We ran SevenNet-l3i5 (machine-learned potential) on CoAgCuPd [P3m1, #156] and found that its volume is 16 Å³/atom. We ran PBEsol on Li3TaSe2Te2 [Cmm2, #35] (remark: doubtful) and found that its mean electron effective mass is 1.33 m_e. When ZnSn3O4 [P4mm, #99] is calculated with optB88-vdW, the hole mass (harmonic mean over directions) is 0.964 m_e. We ran HSE06@PBE on Sb4S2TeSeI4 [Pm, #6] ([010]–[100] shear strain: +3.6%) and found that its computed smallest direct gap is 1.663 eV. When RuIrPtNi [Pmmm, #47] is calculated with SevenNet-0 (machine-learned potential), the formation energy is 0.1 eV/atom. We ran PBE on Nb2VRu5B2 [P4/mbm, #127] and found that its net magnetic moment is 0.0 μB/atom. We ran MACE-MPA-0 (machine-learned potential) on KBa4Sb3O [I4/mcm] and found that its volume is 36 Å³/atom. We ran PBEsol on HfZr2O6 [Immm, #71] and found that its computed band gap is 3.5 eV. When ZrTi2PdSi4 [Pmmm, #47] is calculated with PET-OMat-S (machine-learned potential), the formation energy is -0.5 eV/atom. We ran r2SCAN on half-Heusler LiMgBi [F-43m, #216] and found that its Poisson's ratio (Hill average) is 0.208, its longitudinal speed of sound in a polycrystal is 3.663 km/s, its transverse speed of sound in a polycrystal is 2.224 km/s and its elastic Debye temperature is 246.8 K. When Zr2AlN MAX phase is calculated with PET-OMat-S (machine-learned potential), the volume is 17 Å³/atom. When ordered Cd0.5Zn0.5Te [P3m1, #156] is calculated with B3LYP, the computed band gap is 1.9 eV. When LiBiS2 [Amm2, #38] is calculated with PET-OMat-S (machine-learned potential), the formation energy is -0.6 eV/atom. As measured, Ba2In2O5 (Ima2) has a volume of 16.97 Å³/atom (diffraction). When Ba2In2O5 [I4/mmm, #139] is calculated with PBE, the volume is 18 Å³/atom. When cristobalite-like GeSe2 [I-42d] is calculated with PBEsol, the volume is 27 Å³/atom. When Ni3Al4 [C2/m, #12] (+1% axial strain in the [010] direction) is calculated with PBEsol, the lattice constant a is 11.29 Å, the lattice constant b is 3.879 Å, the lattice constant c is 4.726 Å, the density is 4.789 g/cm³, the mean distance to the nearest neighbour is 2.393 Å and the shortest distance from Al to its first shell of neighbours is 2.376 Å. When ordered Ta0.5Nb0.5Bi [C2, #5] is calculated with r2SCAN, the computed band gap is 0.0 eV. When K2FeSe2O6 [R-3m] is calculated with r2SCAN, the net magnetic moment is 0.0 μB/atom. We ran LDA on Pb2GeSiO8 [C2/m] (on the lattice of Sn2GeSiO8) and found that its hole mass (harmonic mean over directions) is 0.788 m_e. When NiHf2O5 [Cmcm, #63] is calculated with PBE+U, the computed gap between filled and empty bands at the mesh's k-points, which can be wider than the band gap (0 if under 0.1 eV) is 4.20 eV. We ran PBEsol+D3 on In3Al3P4As2 [Cm, #8] (+1.6% biaxial strain parallel to (010), zero out-of-plane strain) and found that its computed band gap is 1.2 eV. We ran PET-OMat-S+D3(BJ) (machine-learned potential) on Sb2Se2Te [R3m, #160] (+1% (0001) biaxial strain) and found that its energy relative to the unstrained cell is 1.067 meV/atom and its mean in-plane stress, positive in tension is 0.577 GPa. We ran PBE+D3(BJ) on Mo3ReS5Se3 [P3m1, #156] (+3% axial strain in the [1-100] direction) and found that its net magnetic moment is 0.0 μB/atom. We ran PET-OMAD-S (machine-learned potential) on Y3In3AlGaN8 [Cm, #8] (-1.2% axial strain in the [001] direction) and found that its volume is 12 Å³/atom. We ran PBEsol on NbMoCN [P3m1, #156] and found that its lattice constant a is 2.905 Å, its lattice constant c is 5.747 Å, its density is 8.494 g/cm³, its mean distance to the nearest neighbour is 2.189 Å, its shortest distance from Nb to its first shell of neighbours is 2.215 Å and its longest distance from Nb to its first shell of neighbours is 2.244 Å. When KLiNb2O6 [R3m, #160] (+1.6% (0001) biaxial strain) is calculated with PW91, the computed band gap is 2.1 eV. When RuSi [F-43m] is calculated with PBEsol (remark: doubtful: it includes the strain energy of another functional's geometry), the energy relative to the P213 structure is 1051 meV/atom. We ran AM05 on ordered Ge0.375Si0.625 [Pmm2, #25] (+3% (001) biaxial strain) (remark: doubtful) and found that its energy relative to the unstrained cell is 16.93 meV/atom. Experimentally, BP (F-43m) has a bulk modulus of 173 GPa. When wurtzite BP is calculated with LDA, the bulk modulus is 177 GPa. When Ta2Nb3C2N3 [Amm2, #38] is calculated with PBEsol, the density of states within about 0.2 eV of the Fermi level is 0.486 states/eV per atom. When Nb6CoCu [Pm-3] (-0.8% uniaxial strain along [001]) is calculated with PBEsol, the volume is 16 Å³/atom. When SrScCu10 [P6/mmm, #191] is calculated with PBE, the density of states within about 0.4 eV of the Fermi level is 0.507 states/eV per atom.